AlSb (P4_2/mnm, no. 136) | r2SCAN meta-GGA (remark: without LO-TO splitting) | top zone-centre optical mode 330 cm-1; vs experiment: AlSb (F-43m): highest zone-centre phonon 319 cm⁻¹ (infrared reststrahlen reflectivity)
ordered Mg0.5Hg0.5S0.75Se0.25 (R3m, no. 160), under biaxial strain of -1% in the (11-20) plane | DFT (PBEsol) | lowest ω_opt(Γ) (< 0 if imaginary) 18.85 cm-1
Cu3TaS3Te (R3m, no. 160) | DFT (PBEsol) | average high-frequency dielectric constant 7.437 | mean long-wavelength refractive index 2.727
Hf2PtS6 (P-3m1, no. 164), -1% [11-20] uniaxial strain | r2SCAN+D3(BJ) (remark: without LO-TO splitting) | top zone-centre optical mode 344 cm-1
Ag2CdTiS2Se2 (Fmm2, no. 42) | SevenNet-l3i5 (machine-learned potential) | B_0 50 GPa
W2PtPd3 (Pmm2, no. 25) | r2SCAN meta-GGA | density of states within about 0.2 eV of the Fermi energy 0.523 states/eV per atom
Co2SbAsTe2 (P2_1, no. 4) | r2SCAN+rVV10 (remark: doubtful) | hole effective mass (harmonic mean over directions) 0.339 mₑ
V4Cr (R-3m, no. 166) | DFT (PBEsol) | elastic stiffness constant C33 272.3 GPa | elastic stiffness constant C44 74.41 GPa | ν_H 0.412 | v_L (polycrystal) 6.249 km s⁻¹ | shear sound speed (polycrystalline) 2.418 km s⁻¹ | θ_D^el 351.5 K
SrCdSn (P6_3mc, no. 186) | DFT (PBEsol) | V/N 28.0 Å^3/atom
Ta2BeCo3 (R-3m, no. 166), at the lattice parameters of Ta2BeNb3 | PBEsol+SOC | density of states within about 0.2 eV of the Fermi energy 1.901 states/eV per atom | largest atomic spin magnetic moment 1.599 Bohr magnetons | magnitude of the largest atomic orbital magnetic moment 0.149 Bohr magnetons
MgIn2SnAs4 (I-42m, no. 121) | DFT-LDA | V/N 27.5 Å^3/atom
La2AgSn3 (Cm) | r2SCAN meta-GGA | D_calc 7.437 g/cm^3 | average nearest-neighbor distance ⟨d_NN⟩ 3.001 Å | cell length a 11.78 Å | lattice constant b 4.749 Å | c 7.685 Å | conventional unit-cell parameter β 129.6 deg
Zr3C2As (P63/mmc) | PET-OMat-S (machine-learned potential) (remark: without LO-TO splitting) | top zone-centre optical mode 560 cm-1
Mo2N (Pmmn, no. 59) | PBEsol+DMFT | largest long-lived d-shell local moment in the paramagnetic state 0.075 Bohr magnetons | maximum instantaneous local moment of a d shell 1.739 Bohr magnetons | quasi-particle mass in units of the bare band mass 1.124
Sr2Ni3 (P-3m1) | PET-OMat-S (machine-learned potential) | B_0 45 GPa
SrCuAl2Si (C2, no. 5) | DFT (PBEsol) (remark: doubtful: it relaxed to a cell whose proportions differ from the given one's by over 8%) | V/N 18.9 Å^3/atom
SrNiSi3 (Fmm2) | DFT (PBEsol) | density of states within about 0.4 eV of the Fermi energy 0.305 states/eV per atom | Γ-point frequency of the computational cell's topmost phonon branch 356.8 cm-1
CrSe2 (Cmcm, no. 63) | optPBE-vdW | V/N 20.3 Å^3/atom
KBaSeBr (P4/mmm, no. 123), at the lattice parameters of KBaSeCl | M06-2X | computed bandgap energy 5.24 eV
TiVZn4 (P4/mmm, no. 123) | r2SCAN meta-GGA | computed bandgap energy 0.00 eV
ScCoFeGe2 (I-4m2, no. 119) | MACE-MPA-0 (machine-learned potential) | shear modulus (VRH average) 47.77 GPa | E_VRH 127.3 GPa | elastic stiffness constant C11 157.1 GPa | elastic stiffness constant C12 86.29 GPa | elastic stiffness constant C13 120.6 GPa | elastic stiffness constant C33 209.7 GPa
TiPd2 (I4/mmm, no. 139), +2% [100] uniaxial strain | DFT-LDA (remark: without LO-TO splitting) | top zone-centre optical mode 220 cm-1
LiZrPdAl (F-43m, no. 216) | sX-LDA | computed min. direct gap 0.721 eV
Sc2InF7 (Cmmm) | DFT (PBEsol) | computed bandgap energy 3.48 eV
GaAl2P3 (Imm2, no. 44) | r2SCAN meta-GGA (remark: without LO-TO splitting) | top zone-centre optical mode 447 cm-1
Nb7Au (P4/mmm, no. 123), pressurized to 4 GPa | HSE06 hybrid DFT | computed bandgap energy 0.00 eV
Ga2AlBN4 (P-42m, no. 111), under +0.75% shear between [100] and [001] | DSH | computed min. direct gap 4.704 eV
orthorhombic CrB, under +3.6% shear between [100] and [010] | HSE06 hybrid DFT | lowest ω_opt(Γ) (< 0 if imaginary) 277.3 cm-1
PdNiGaAl (P4mm, no. 99) | MS0 | heat of formation -0.69 eV per atom
Sc3In2Ga (P4/mmm, no. 123) | TM | V/N 20.6 Å^3/atom
Sr2CaO3 (P-3m1, no. 164) | SOGGA | B_0 100 GPa
MnGe2I6 (C2/m, no. 12) | r2SCAN+rVV10 (remark: doubtful) | hole effective mass (harmonic mean over directions) 1.065 mₑ